Computed values

Q: What does r2SCAN give for LuCuZrS4 (space group Imma)?
A: The Lu-site Vzz is 4.19 ×10²¹ V/m², the EFG asymmetry (Lu) is 0.48, the size of the Lu NMR quadrupolar coupling CQ is 353 MHz, the position of the highest-frequency peak in the lutetium NQR spectrum is 73.9 MHz, the Cu-site Vzz is 0.75 ×10²¹ V/m² and the EFG asymmetry (Cu) is 0.94.

Experiment gives Te (P3121) a field gradient asymmetry of 0.64 (for Te, at 4.2 K, by Mössbauer spectroscopy, on a single crystal).
Task: estimate the r²SCAN+rVV10 result for rhombohedral tellurium (Te) (space group R-3, No. 148).
Answer: Te-site Vzz -63.4 ×10²¹ V/m² and EFG asymmetry (Te) 0.58

Q: What does r²SCAN+rVV10 give for monoclinic UOI3 (space group C2/m, No. 12)?
A: The O-site Vzz is 0.64 ×10²¹ V/m², the EFG asymmetry (O) is 0.92, the size of the O NMR quadrupolar coupling CQ is 0.396 MHz and the position of the highest-frequency peak in the oxygen NQR spectrum is 0.106 MHz.

Task: estimate the r²SCAN+rVV10 result for cubic IrRbCs2Br6 (space group Fm-3m, No. 225).
Answer: Cs-site Vzz 0.00 ×10²¹ V/m², Rb-site Vzz 0.00 ×10²¹ V/m², Ir-site Vzz 0.00 ×10²¹ V/m², Br-site Vzz 38.6 ×10²¹ V/m², EFG asymmetry (Br) 0.00 and size of the Br NMR quadrupolar coupling CQ 288 MHz

Q: What does r2SCAN give for rhombohedral AuZr2P (space group R-3m, No. 166)?
A: The Zr-site Vzz is 1.86 ×10²¹ V/m², the EFG asymmetry (Zr) is 0.00, the size of the Zr NMR quadrupolar coupling CQ is 7.91 MHz, the position of the highest-frequency peak in the zirconium NQR spectrum is 2.37 MHz, the P-site Vzz is -0.08 ×10²¹ V/m² and the EFG asymmetry (P) is 0.00.

Task: estimate the r2SCAN result for tetragonal ZnPd2Mg3 (space group P4/mmm, No. 123).
Answer: Pd-site Vzz 1.04 ×10²¹ V/m², EFG asymmetry (Pd) 0.00, size of the Pd NMR quadrupolar coupling CQ 16.7 MHz, position of the highest-frequency peak in the palladium NQR spectrum 5.00 MHz, Zn-site Vzz 0.29 ×10²¹ V/m² and EFG asymmetry (Zn) 0.00

Task: estimate the r2SCAN result for hexagonal SnInTa4C2 (space group P-6m2, No. 187).
Answer: C-site Vzz 0.11 ×10²¹ V/m² and EFG asymmetry (C) 0.00

Task: estimate the r²SCAN+rVV10 result for monoclinic C11H11ClO3 (space group P2_1, No. 4).
Answer: Cl-site Vzz 35.2 ×10²¹ V/m², EFG asymmetry (Cl) 0.13, size of the Cl NMR quadrupolar coupling CQ 69.6 MHz and position of the highest-frequency peak in the chlorine NQR spectrum 34.9 MHz